Within r²SCAN, GaAl2BP4 (Pm) (remark: doubtful) is found to have an ε(0) of 10.3.
Within GGA-PBEsol, CaMg2P2 (P-3m1, #164) is found to have an ε(0) of 14.8.
KInCl3 (R3) (-0.5% biaxial strain in the (0001) plane) was studied in r²SCAN, where its ε(0) equals 9.5.
Within r²SCAN, CsLiPtF6 (P312) (on the lattice of RbLiPtF6) is found to have an ε(0) of 4.7.
Na2InGaSe4 (I-42m, #121) was studied in GGA-PBEsol (remark: doubtful), where its ε(0) equals 8.5.
KAg2InCl6 (R-3, #148) was studied in GGA-PBEsol, where its ε(0) equals 6.7.
When unstrained YVO4 (I41/amd) is measured, the static permittivity is 11.03 (polycrystal, microwave TE01δ resonator). Within GGA-PBEsol, scheelite-type yttrium vanadate (-1% [001] uniaxial strain) is found to have an ε(0) of 16.5.
Within GGA-PBEsol, Ca2LaBiO6 (R-3, #148) is found to have an ε(0) of 16.4.
Within r²SCAN, ordered Cs0.25K0.75H (I4/mmm, #139) (pressure: 1.5 GPa) is found to have an ε(0) of 9.0.
Within r²SCAN, Li3BrICl (Cc, #9) (+1.5% (100) biaxial strain) is found to have an ε(0) of 5.0.
Within r²SCAN, potassium lanthanum sulfide (R-3m, #166) (+1.5% [1-100] uniaxial strain) is found to have an ε(0) of 12.2.
Within GGA-PBEsol, CuBC4N4 (P-43m) (-1.6% biaxial strain in the (001) plane) is found to have an ε(0) of 3.4.
Sr4CaS5 (I4/mmm) was studied in GGA-PBEsol, where its ε(0) equals 12.2.
Within GGA-PBEsol, ScGaAlN3 (Imm2) is found to have an ε(0) of 52.9.
Within r²SCAN, K2SeI4 (I4/mmm, #139) (under +2.25% shear between [001] and [110]) is found to have an ε(0) of 8.2.
In the lab, LuNbO4 (C2/c) shows a static permittivity of 17.4 (ceramic, microwave frequency (GHz)). scheelite lutetium orthoniobate (I4_1/a, #88) was studied in r²SCAN, where its ε(0) equals 20.4.